r²SCAN predicts that orthorhombic OsB2 (Pmmn) (-2% biaxial strain in the (001) plane) has an electron-phonon resistivity at 300 K of 20.3 μΩ cm. Experimentally, unstrained OsB2 (orthorhombic, Pmmn) has a resistivity of 36 μΩ cm (ceramic, 300 K, four-probe ac resistivity). r²SCAN predicts that LaB2C2 (No. 140) (constrained to the YB2C2 lattice) has an electron-phonon resistivity at 300 K of 10.7 μΩ cm. GGA-PBEsol gives SrCuSn3 (I4mm) an electron-phonon resistivity at 300 K of 20.0 μΩ cm. r²SCAN predicts that NiInGe (F-43m) has an electron-phonon resistivity at 300 K of 10.7 μΩ cm. r²SCAN predicts that Ti2TaCu6 (No. 191) has an electron-phonon resistivity at 300 K of 19.0 μΩ cm. GGA-PBEsol predicts that YRu2GeSi (No. 107) has an electron-phonon resistivity at 300 K of 18.2 μΩ cm. r²SCAN gives Y2Pt3Cu (No. 166) an electron-phonon resistivity at 300 K of 25.6 μΩ cm. r²SCAN gives Au (No. 166) an electron-phonon resistivity at 300 K of 3.4 μΩ cm. Experimentally, Au (fcc, Fm-3m) has a resistivity of 2.2 μΩ cm (293 K). r²SCAN gives TiWGeSi3 (No. 5) an electron-phonon resistivity at 300 K of 34.4 μΩ cm. GGA-PBEsol gives ZrNiSi2 (No. 129) (constrained to the TiNiSi2 lattice) an electron-phonon resistivity at 300 K of 16.1 μΩ cm. r²SCAN gives TiNbGe (No. 46) an electron-phonon resistivity at 300 K of 33.9 μΩ cm. r²SCAN predicts that SrTiPt (No. 129) (constrained to the SrHfPt lattice) has an electron-phonon resistivity at 300 K of 37.9 μΩ cm. GGA-PBEsol gives MgPd5Se (No. 123) (constrained to the MgPd5Te lattice) an electron-phonon resistivity at 300 K of 26.5 μΩ cm. GGA-PBEsol gives WRh2 (No. 71) an electron-phonon resistivity at 300 K of 19.2 μΩ cm. GGA-PBEsol predicts that delafossite PdCoO2 (strained +1.2% in shear between [11-20] and [0001]) has an electron-phonon resistivity at 300 K of 4.4 μΩ cm. As measured, unstrained PdCoO2 (R-3m) has a resistivity of 3.65 μΩ cm (in the basal plane, 300 K, four top contacts). GGA-PBEsol gives ScRh3 (No. 221) an electron-phonon resistivity at 300 K of 14.1 μΩ cm.